Task: estimate the PBEsol result for epsilon-titanium dihydride (+0.5% biaxial strain in the (110) plane).
Answer: lowest optical phonon at the zone centre (negative if imaginary) 1139 cm⁻¹

Q: What does rSCAN give for ordered Hf₀.₅Zr₀.₅O₂ in R-3m?
A: The mean electron mass is 1.11 electron masses.

Task: estimate the PET-OMat-S+D3(BJ) (machine-learned potential) result for Hf2ZrTiO8 in C222.
Answer: volume 13.5 Å³ per atom

Q: What does PBE+D3(BJ) give for NbMoSe₂S₂ in P3m1 (-0.5% uniaxial strain along [1-100])?
A: The lattice constant a is 3.275 Å, the lattice constant c is 12.30 Å, the density is 5.951 g/cm³, the mean distance to the nearest neighbour is 2.472 Å, the shortest distance from Mo to its first shell of neighbours is 2.414 Å and the longest distance from Mo to its first shell of neighbours is 2.539 Å.

Q: What does LDA give for cubic perovskite lead metastannate in Pm-3m?
A: The bulk modulus is 177 GPa.

Task: estimate the AM05 result for TaSiC2 in P3m1.
Answer: energy of formation -0.01 eV per atom

Q: What does rev-vdW-DF2 give for Pb₄SSe₂Te in Pm?
A: The density is 7.835 g/cm³, the mean distance to the nearest neighbour is 2.972 Å, the lattice constant a is 4.415 Å, the lattice constant b is 4.386 Å, the lattice constant c is 12.55 Å and the β of the conventional cell is 90.36 °.

Q: What does PBE0 give for Sc3GaO6 in R3 (at 5 GPa)?
A: The calculated smallest direct gap is 6.812 eV.

Q: What does PBE give for NiHgPb4 in I422?
A: The calculated band gap is 0.00 eV.

In the lab, SeO2 (P42/mbc) shows a volume of 14.65 Å³/atom (173 K, diffraction).
Q: What does PBE+D3(BJ) give for SeO2 in Pmc21?
A: The volume is 14.7 Å³ per atom.

Task: estimate the PBE result for CuPt-ordered GaP₀.₅As₀.₅ (remark: without LO-TO splitting).
Answer: top optical phonon 344 cm⁻¹

Q: What does PBE give for S-phase MgCuAl₂ (+2.25% shear strain between [100] and [010])?
A: The density of states within about 0.2 eV of the Fermi level is 0.275 states/eV per atom, the energy relative to the unstrained cell is 0.924 meV/atom and the shear stress is 0.772 GPa.

When GaAs (F-43m) is measured, the volume is 22.59 Å³/atom (diffraction).
Task: estimate the MACE-MPA-0+D3(BJ) (machine-learned potential) result for SC16 GaAs in Pa-3.
Answer: volume 21.2 Å³ per atom

In experiments on unstrained SiO2 (P42/mnm), the optical gap is 8.75 eV (single crystal, 290 K, optical absorption threshold).
Task: estimate the PBE0@PBE result for silicon dioxide in Ima2 (+0.5% biaxial strain in the (001) plane).
Answer: calculated smallest direct gap 8.424 eV

Task: estimate the GFN1-xTB (tight binding) result for CuAu-ordered GaAlAs2 in P-4m2.
Answer: volume 22.8 Å³ per atom

Q: What does HSEsol give for a 2D form of BiGe₂SbS₅?
A: The calculated smallest direct gap is 1.083 eV.